{"compound": "Sn3Ge6Si5", "space_group": "R3m, #160", "method": "DFT-HSE06", "theoretical minimum direct energy gap [eV]": 0.286}
{"compound": "cinnabar CdTe", "lab value": "CdTe (zincblende, F-43m): band gap = 1.43 eV (298 K)", "method": "v2-sregTM", "theoretical minimum direct energy gap [eV]": 0.706}
{"compound": "anti-CdCl2-type Cs2O", "space_group": "R-3m, #166", "system": "-1.5% isotropic strain within the (0001) plane", "lab value": "unstrained Cs2O (R-3m): smallest direct gap = 2.2 eV (powder, 4.2 K, optical absorption)", "method": "DFT-PBEsol", "theoretical minimum direct energy gap [eV]": 1.492}
{"compound": "Ba2BiSb3S8", "space_group": "Cm", "method": "HSE06+D3(BJ)", "theoretical minimum direct energy gap [eV]": 1.992}
{"compound": "GaAl3SbAs3", "space_group": "P3m1", "method": "SCAN0", "theoretical minimum direct energy gap [eV]": 1.484}
{"compound": "C10H10O4Te2", "space_group": "P-1, #2", "system": "under 1.5 GPa", "method": "DFT (LDA)", "theoretical minimum direct energy gap [eV]": 2.407}
{"compound": "CO2", "space_group": "Pbcn, #60", "system": "under 3 GPa", "method": "DFT (LDA)", "theoretical minimum direct energy gap [eV]": 7.249}
{"compound": "Sb2O2Se", "space_group": "Immm", "method": "DFT-HSE06", "remark": "doubtful", "theoretical minimum direct energy gap [eV]": 0.878}
{"compound": "Zn2Mg5Se3Te4", "space_group": "R3m, #160", "method": "DFT-r2SCAN", "theoretical minimum direct energy gap [eV]": 1.968}
{"compound": "C10H10Cl2CdN6O2", "space_group": "P-1, #2", "method": "GW (G₀W₀@PBE)", "theoretical minimum direct energy gap [eV]": 5.277}
{"compound": "YNaSSe", "space_group": "R3m, #160", "system": "+1.5% shear deformation between [0001] and [1-100]", "method": "DFT-HSE06", "theoretical minimum direct energy gap [eV]": 3.828, "median photon energy of the optical transitions [eV]": 7.004, "E_strain [meV/atom]": 0.394, "shearing stress (τ) [GPa]": 0.357}
{"compound": "LiAgPb2S3", "space_group": "Cm", "system": "on the lattice of NaLiPb2S3", "method": "HSE12s+SOC", "theoretical minimum direct energy gap [eV]": 1.673, "orientationally averaged effective hole mass (harmonic average) [m₀]": 0.841}
{"compound": "CH3Br", "space_group": "P21/c, #14", "system": "lattice fixed to that of CH3Cl", "method": "HSE06+D3(BJ)", "theoretical minimum direct energy gap [eV]": 5.878, "orientationally averaged effective hole mass (harmonic average) [m₀]": 2.473}
{"compound": "Fe2SrBa3O9", "space_group": "P-3m1, #164", "method": "r2SCAN+SOC", "theoretical minimum direct energy gap [eV]": 1.305}
{"compound": "Si3As4", "space_group": "P-43m, #215", "system": "-3% strain applied along the [111] axis", "method": "WC", "theoretical minimum direct energy gap [eV]": 0.365}
{"compound": "Al2Ga2B3As7", "space_group": "R3m, #160", "system": "under 5 GPa", "method": "DFT-PBEsol", "remark": "doubtful: the gap is so narrow that the bands may be crossed or inverted", "theoretical minimum direct energy gap [eV]": 0.123}